GGA-PBEsol predicts that BaRaCaSeO6 (space group F-43m) has a formation energy per atom of -2.27 eV atom⁻¹.

DFT-LDA predicts that rhombohedral graphite (C) (space group R-3m) (+3.38% shear strain between [1-100] and [11-20]) has an E_strain of 13.66 meV/atom and a shearing stress (τ) of 15.00 GPa.

r²SCAN predicts that tetragonal Ti5TaC3N3 (space group P4mm) has a phonon resistivity ρph perpendicular to c at T = 300 K of 24.88 μΩ-cm, a phonon contribution to the c-axis resistivity at 300 K of 25.61 μΩ-cm, an electron-phonon coupling constant λ of 0.722 and a conduction-electron mean free path at 300 K of 4.166 nm.

r2SCAN+D3(BJ) gives monoclinic Zr3SnS8 (space group C2/m) a formation energy per atom of -1.53 eV atom⁻¹.

r²SCAN gives hexagonal ZrBe5 (space group P6/mmm) a DOS near EF (about ±0.2 eV) of 0.260 states/eV per atom, a direction-averaged ωp of 3.576 eV, an in-plane Drude plasma frequency of 3.528 eV, a Drude plasma energy ħω_p along the c axis of 3.672 eV, a directionally averaged resistivity–mean free path product of 19.32 10⁻¹⁶ Ω m² and a basal-plane resistivity scaling figure of merit (ρ0λ) of 19.19 10⁻¹⁶ Ω m².

GGA-PBEsol predicts that monoclinic ThCs2I2Br4 (space group C2/m) has an incompressibility of 11 GPa.

HSE06+BSE predicts that orthorhombic potassium aurate (KAuO2) (space group Cmcm) (+0.75% biaxial strain in the (001) plane) has an Eb (lowest direct exciton) of 2.293 eV.

r²SCAN gives orthorhombic GaZnNO (space group Pmc2_1) a crystal density of 5.849 g/cm³, a nearest-neighbor distance averaged over all atoms of 1.922 Å, a cell parameter a of 3.209 Å, a length of lattice vector b of 5.606 Å, a lattice constant c of 5.212 Å and a mean distance between the gallium site and the 4 closest atoms of 1.912 Å.

r²SCAN predicts that MgO (space group P42/mnm) (-0.5% uniaxial strain along [110]) has a mean κ_lat (T = 300 K) of 80.03 W m-1 K-1, a phonon thermal conductivity perpendicular to the c-axis at 300 K of 71.67 W m-1 K-1, a κL,c(300 K) of 96.74 W m-1 K-1 and an average lattice thermal conductivity of the isotopically pure crystal at 300 K of 87.22 W m-1 K-1. Measurements on unstrained MgO (Fm-3m) find a thermal conductivity of 60 W/(m K) (295 K). Measurements on unstrained MgO (cubic, Fm-3m) find a thermal conductivity of 37.7 W/(m K) (311 K).

HSE gives tetragonal Al2Ga2In3Sb7 (space group I-4m2) a computed band gap of 0.79 eV.

HSE predicts that Ru2Ni (space group I4/mmm) has a formation energy per atom of 0.24 eV atom⁻¹.

r²SCAN predicts that InAl2NAs2 (space group Cm) (at 4 GPa) has a largest N–ligand distance in the first coordination shell of 2.207 Å and a (V − V0)/V0 of -4.014 %.

PET-OMAD-S (machine-learned potential) gives beta-gallium oxide (space group C2/m) (-3% biaxial strain in the (001) plane) a mean κ_lat (T = 300 K) of 17.79 W m-1 K-1 and an average lattice thermal conductivity of the isotopically pure crystal at 300 K of 18.00 W m-1 K-1. In the lab, unstrained Ga2O3 (β, C2/m) shows a thermal conductivity of 0.2 W/(cm K).

r²SCAN gives orthorhombic ordered TiPtSn0.75Si0.25 (space group Pmm2) (on the lattice of Ti4Pt4Ge3Si) a computed direct band gap of 1.084 eV.

GGA-PBEsol predicts that trigonal ZnHg2 (space group P-3m1) has an incompressibility of 51 GPa.

GGA-PBEsol gives CdHOBr (space group P63mc) (+4.5% biaxial strain in the (0001) plane, other dimensions held) a lowest optical-branch frequency at the BZ center (negative for an imaginary mode) of 21.19 cm⁻¹, a one-third of the trace of the high-frequency dielectric tensor of 4.207, a static refractive index n(0) averaged over directions of 2.051 and a ne − no of -0.127.